Computed values

Within hybrid DFT (HSE06), a (100)-oriented surface of scandium vanadium oxide Sc2V3O8 (C2/m) (14.9 Å film) is found to have a calculated band gap of 1.45 eV.
Within DFT (r2SCAN), Re on the Al site in tungsten aluminum oxide WAlO4 (C2/m) (1 in 8) is found to have a lattice constant a of 9.205 Å, a lattice constant b of 5.713 Å, a lattice constant c of 4.602 Å, a mean distance from the doped site to its 6 nearest neighbours of 1.999 Å and a change in volume per atom of 1.797 %.
Within PBEsol+SOC, a (001)-oriented surface of intermetallic PdAg2 (I4/mmm) (17.8 Å film) is found to have a density of states within about 0.2 eV of the Fermi level of 0.376 states/eV per atom.
Within HSE06+D3, a sheet of MoSSe (R3m) (1 layer) is found to have a calculated band gap of 2.18 eV. Experiment gives MoSSe (Janus 1H monolayer, P3m1) an optical gap of 1.75 eV (monolayer, 77 K, photoluminescence).
A neutral vacancy on the Zn sublattice (site 1 of 2) in ordered Zr2.5Ti0.5Zn2 (P4/mmm) (40-atom cell) was studied in vdW-DF, where its density of states within about 0.4 eV of the Fermi level equals 0.924 states/eV per atom.
Within HLE17, a two-dimensional structure of TiSn3S2Se6 is found to have an electron affinity of 7.10 eV.
Within LDA (VWN), Ni2In3 (P-3m1) is found to have a density of states within about 0.4 eV of the Fermi level of 0.352 states/eV per atom.
The (100) surface of SrCa4Au2 (P21/m) (7.6 Å film) was studied in DFT (r2SCAN), where its density of states within about 0.2 eV of the Fermi level equals 0.727 states/eV per atom.